Simulation summary

formula & space group & functional & volume [Å³ per atom] & experiment \\
\hline
niobium osmium silicide NbOsSi & Pnma, orthorhombic & r2SCAN & 15 & - \\
TiV2WO10 & P21 & r2SCAN+U & 15 & - \\
BeCN$_2$ & P$\bar{1}$, triclinic & r2SCAN & 10 & - \\
ordered AcAs$_{0.5}$P$_{0.5}$ & P6$_3$/mmc, hexagonal & r2SCAN+rVV10 & 32 & - \\
rock-salt AgF & Fm-3m & r2SCAN+rVV10 & 15 & volume = 14.89 Å³/atom (diffraction) \\
Pt$_{15}$Hg$_2$Pb$_4$Bi$_8$Te$_2$ & R$\bar{3}$m, rhombohedral & r2SCAN+rVV10 & 22 & - \\
protactinium nickel copper silicide Pa$_2$Ni$_8$CuSi & Pmmm, orthorhombic & r2SCAN & 13 & - \\
LiGaSe$_2$ (lithium gallium selenide) & I$\bar{4}$2d, tetragonal & r2SCAN+rVV10 & 23 & LiGaSe2 (Pna21): volume = 22.98 Å³/atom (diffraction) \\
NiHf(BO$_3$)$_2$ & R$\bar{3}$, rhombohedral & r2SCANh & 10 & - \\
HgMnTeO6 & P-31c & r2SCAN & 12 & - \\
NiSeO$_4$ (nickel selenate) & Cmcm, orthorhombic & r2SCAN+U+rVV10 & 11 & volume = 11.58 Å³/atom (diffraction) \\
cesium tantalum sulfide Cs$_3$TaS$_4$ & Pnma, orthorhombic & r2SCAN+rVV10 & 35 & volume = 35.46 Å³/atom (153 K, diffraction) \\